SnSi4Ge5 (space group R3m) was studied in PBEsol, where its density of states within about 0.2 eV of the Fermi level equals 0.069 states/eV per atom.
Within GW (G0W0@PBE), tetragonal perovskite PbTiO3 (+3% strain along [110], no Poisson relaxation) is found to have a theoretical smallest direct gap of 4.470 eV.
cubic Zn4Te3S (space group P-43m, No. 215) (-2.4% equibiaxial strain in (001)) was studied in Stillinger-Weber (force field), where its energy relative to the unstrained cell equals 9.934 meV/atom and its mean in-plane stress, positive in tension equals -2.692 GPa.
Within PBE, ScZnInO4 (space group R3m) (-1% biaxial strain in the (0001) plane) is found to have a lattice constant a of 3.403 Å, a lattice constant c of 27.07 Å, a density of 5.306 g/cm³, a mean distance to the nearest neighbour of 2.048 Å, a shortest distance from Zn to its first shell of neighbours of 1.997 Å and a longest distance from Zn to its first shell of neighbours of 2.052 Å.
tetragonal La2SbO2 (space group I4/mmm, No. 139) was studied in PBEsol, where its volume equals 22.2 Å³/atom.
cubic CaF2 (space group Fm-3m, No. 225) (+2.4% biaxial strain parallel to (001), zero out-of-plane strain) was studied in PBEsol (remark: without LO-TO splitting), where its highest zone-center phonon equals 311 cm-1. As measured, unstrained CaF2 (fluorite, Fm-3m) has a highest zone-centre phonon of 320 cm⁻¹ (Raman spectroscopy).
hexagonal NiCu (space group P-6m2, No. 187) was studied in SevenNet-0 (machine-learned potential), where its energy relative to the P4/nmm structure equals 8.58 meV/atom.
YTaO4 (space group P-4m2) was studied in PBE (remark: doubtful), where its electron effective mass equals 0.69 m_e.